When CrIr3 (P63/mmc) (+2.25% uniaxial strain along [0001]) is calculated with r²SCAN, the theoretical band gap is 0.00 eV.
We ran HSE06 on Lu$_{2}$Cu$_{2}$SrPbTe$_{6}$ (Amm2) and found that its theoretical band gap is 1.37 eV.
We ran r²SCAN on YGaCO (P6$_{3}$mc) and found that its theoretical band gap is 1.96 eV.
We ran HSE06 on NiPdIn$_{2}$ (Pmm2) (+0.5% biaxial strain in the (001) plane) and found that its theoretical band gap is 0.00 eV.
We ran B1WC on α-diarsenic tritelluride and found that its theoretical band gap is 0.94 eV. Measurements on it find a band gap of 1.0 eV (298 K).
When MgIr$_{2}$O$_{6}$ (P$\bar{4}$2$_{1}$m) is calculated with r²SCAN, the theoretical band gap is 0.00 eV.
We ran r²SCAN on Rb$_{2}$SnCl$_{4}$I$_{2}$ (I4/mmm) and found that its theoretical band gap is 1.71 eV.
We ran TASK on C14H22Cl2Cu2N4O2 (P-1) (at 4 GPa) and found that its theoretical band gap is 0.91 eV.
We ran HSE06 on 15R-carborundum (+1.6% uniaxial strain along [1-100], other dimensions held) and found that its theoretical band gap is 2.79 eV. Experiment gives unstrained SiC (15R, R3m) a band gap of 3.0 eV (indirect).
We ran GGA-PBEsol on disilver dimolybdate (Ag$_{2}$Mo$_{2}$O$_{7}$) (P$\bar{1}$) (-1% biaxial strain in the (100) plane) and found that its theoretical band gap is 1.18 eV. Measurements on unstrained Ag2Mo2O7 (P-1) find a band gap of 2.63 eV (diffuse reflectance).
When Bi$_{2}$S$_{2}$Se (R$\bar{3}$m) is calculated with HSE06+D3(BJ), the theoretical band gap is 1.23 eV.
When C$_{12}$H$_{8}$N$_{2}$Te$_{4}$ (P$\bar{1}$) (at 0.5 GPa) is calculated with r2SCAN+D3(BJ), the theoretical band gap is 0.00 eV.